crystal  space group  system  theory  remark  mean atomic volume [Å^3/atom]  measured
Si3Ge2Sn  P3m1  +1% uniaxial strain along [0001]  DFT-PBE  -  24  -
rhombohedral Si2O3H2  R-3, rhombohedral  +1.2% axial strain in the [0001] direction  PET-OMAD-S+D3(BJ) (machine-learned potential)  -  12  unstrained Si2O3H2 (R-3): volume = 12.80 Å³/atom (29 K, diffraction)
Ti2AgCu  P4mm  +0.75% biaxial strain in the (001) plane  EAM (force field)  doubtful: it relaxed to a cell whose proportions differ from the given one's by over 8%  16  -
AgReO4  I41/a  -  DFT-PBE  -  15  volume = 14.18 Å³/atom (297 K, diffraction)
CoTa2O6  P42/mnm  +1.5% uniaxial strain along [100]  MACE-MPA-0 (machine-learned potential)  -  12  unstrained CoTa2O6 (P42/mnm): volume = 11.43 Å³/atom (diffraction)
3R-molybdenum(IV) selenide  -  biaxial ε∥ = -0.5%, (0001) plane  rev-vdW-DF2  -  20  -
orthorhombic FeAgSiO4  Pnma, orthorhombic  -  PBE+U  -  12  -
kesterite copper zinc silicon selenide  -  -  MACE-MPA-0 (machine-learned potential)  -  22  -
zinc-blende indium monoarsenide  F-43m, cubic  -  GFN1-xTB (tight binding)  -  28  volume = 27.79 Å³/atom (diffraction)
rhombohedral GaAlCO  R3m, rhombohedral  10 GPa  DFT-PBE  -  11  -
tetragonal Al4CuPd  P4/mmm, tetragonal  -  DFT-PBE  -  17  -
hexagonal ReMoSe4  P-6m2, hexagonal  -  r2SCAN+D3(BJ)  -  20  -
cubic lanthanum dihydride  -  -  PET-OMat-S (machine-learned potential)  -  15  volume = 15.17 Å³/atom (diffraction)
TiZrC2  P4/mmm  -  DFT-PBEsol  -  11  -
hexagonal Sc2MgC2  P-6m2, hexagonal  biaxial ε∥ = +1%, (0001) plane  AM05  -  16  -
rhombohedral ordered Zr0.8Ti0.2O2  R-3m, rhombohedral  -  DFT-PBEsol  -  10  -